DFT (PBE) predicts that ScGa2AlN4 in P-42m has a calculated direct gap Eg,dir of 2.920 eV.
GW (G₀W₀@PBE) gives Janus SnSSe in P3m1 (pressure: 3 GPa) a calculated direct gap Eg,dir of 1.740 eV.
r2SCAN+D3(BJ) predicts that Ba6GaN5 in P6_3/mcm (remark: doubtful: the gap is so narrow that the bands may be crossed or inverted) has a calculated direct gap Eg,dir of 0.046 eV.
DFT-LDA gives GaSc3O6 in R3 (+1% biaxial strain in the (0001) plane) a calculated direct gap Eg,dir of 4.198 eV.
GFN1-xTB (tight binding) gives beta-Si3N4 (uniaxial strain ∥ [0001]: -1.5%, transverse dimensions constant) a calculated direct gap Eg,dir of 5.139 eV. Experimentally, unstrained Si3N4 (Fd-3m) has a band gap of 5.05 eV.
HSEsol gives MgAl2SnO6 in R32 a calculated direct gap Eg,dir of 3.220 eV.
LAK gives HgZn3S2Te2 in P3m1 a calculated direct gap Eg,dir of 0.508 eV.
GW (G₀W₀@PBE) gives zinc-blende GaN (biaxial ε∥ = -0.75%, (001) plane) a calculated direct gap Eg,dir of 2.660 eV. When unstrained GaN (cubic, F-43m) is measured, the band gap is 3.3 eV.
PBE+D4 predicts that Cd3ZnTe2Se2 in Pm has a calculated direct gap Eg,dir of 0.388 eV.
HSE06@PBE predicts that BiSbSeTe2 in Cm (+3% biaxial strain in the (001) plane) has a calculated direct gap Eg,dir of 0.633 eV.
HSE06 hybrid DFT predicts that defect chalcopyrite CdIn2Te4 has a calculated direct gap Eg,dir of 1.564 eV. As measured, it has a smallest direct gap of 1.25 eV.
HSE06@PBE predicts that ordered In0.5Ga0.5Se in P-6m2 ((0001) in-plane biaxial strain of +1.6%, no out-of-plane cell relaxation) has a calculated direct gap Eg,dir of 0.980 eV.
GLLB-SC predicts that PbCl2 in P4_2/mnm has a calculated direct gap Eg,dir of 5.339 eV. When PbCl2 (orthorhombic, Pnma) is measured, the band gap is 4.88 eV (298 K).
HSE03 predicts that a nanosheet of CoIrCl6 (biaxial strain ε∥ = +0.75%) has a calculated direct gap Eg,dir of 2.200 eV.
DFT (PBEsol) gives KLiTaNbO6 in R3 a calculated direct gap Eg,dir of 2.636 eV.
GLLB-SC predicts that rock-salt CaO in Fm-3m (pressure: 12 GPa) has a calculated direct gap Eg,dir of 7.486 eV. In experiments on CaO (NaCl structure, Fm-3m) at ambient pressure, the smallest direct gap is 6.88 eV (2 K, at X).
HSE06@PBE gives ZnAl6SiN8 in Pm (biaxial ε∥ = +1.5%, (010) plane) a calculated direct gap Eg,dir of 4.938 eV.
PBE+D4 gives ordered In0.25Ga0.75N in P3m1 ([0001] axis strained uniaxially by -2%) a calculated direct gap Eg,dir of 0.823 eV. Measurements on In0.25Ga0.75N (alloy, wurtzite, P63mc) find a band gap of 2.71 eV (film, spectroscopic ellipsometry).
PBE0@PBE gives MoSeTe in P-6m2 a calculated direct gap Eg,dir of 1.905 eV.
SCAN gives lanarkite (Pb2SO5) (biaxial ε∥ = +2%, (001) plane) a calculated direct gap Eg,dir of 3.445 eV.
PBE0@PBE gives SnZrSiO6 in P2 a calculated direct gap Eg,dir of 5.987 eV.
GW (G₀W₀@PBE) predicts that InGaAlP3 in Imm2 has a calculated direct gap Eg,dir of 2.109 eV.
AM05 predicts that SrAl2TiO6 in R32 has a calculated direct gap Eg,dir of 1.956 eV.
DFT (PBE) predicts that AlNbO4 in Cmmm (biaxial ε∥ = +1%, (001) plane) has a calculated direct gap Eg,dir of 1.407 eV.
HSE06 hybrid DFT gives Ti3SiO8 in R-3 (lattice parameters set to Sn3SiO8 values) a calculated direct gap Eg,dir of 3.165 eV.
r2SCAN meta-GGA predicts that ordered Ge0.5Si0.5O2 in F-43m has a calculated direct gap Eg,dir of 5.081 eV.
PBEsol+D3 predicts that Zn3SSeTe in P3m1 (biaxial ε∥ = -0.5%, (0001) plane) has a calculated direct gap Eg,dir of 0.262 eV.
PBE+D3(BJ) predicts that RbKCl2 in P4/mmm has a calculated direct gap Eg,dir of 5.042 eV.
GW (G₀W₀@PBE) predicts that hexagonal diamond (C) has a calculated direct gap Eg,dir of 6.678 eV. As measured, C (diamond, Fd-3m) has a smallest direct gap of 7.4 eV (298 K).
rev-vdW-DF2 predicts that ordered W0.25Mo0.75S2 in Pmm2 has a calculated direct gap Eg,dir of 1.448 eV.
HSE06+D3(BJ) gives K2ClBr in P4/mmm a calculated direct gap Eg,dir of 5.417 eV.
HSE06 hybrid DFT gives BaSrHf2O6 in Imm2 (lattice parameters set to BaSrTi2O6 values) a calculated direct gap Eg,dir of 5.809 eV.